tetragonal germanium dioxide, (100) slab, 4.4 Å film / PBEsol / computed lowest direct bandgap 2.797 eV; vs measured: bulk GeO2 (rutile, P42/mnm): band gap 4.68 eV (10 K, optical absorption)
LiO4I (space group I41/a, #88) / PBEsol+D3 (remark: doubtful: it relaxed to a cell whose proportions differ from the given one's by over 8%) / conduction-band effective mass 0.42 m_e
AlGaAg2O4 (space group P-3m1, #164), point defect Sn_Ga, 1 in 4 / PBEsol / cell length a 2.962 Å / c 12.48 Å / average bond length at the dopant site (6 nearest neighbors) 2.065 Å / relative variation of the volume per atom 3.690 %
GaReBe4 (space group F-43m, #216), point defect Li_Ga, 1 in 8 / PBEsol / substitution energy 0.66 eV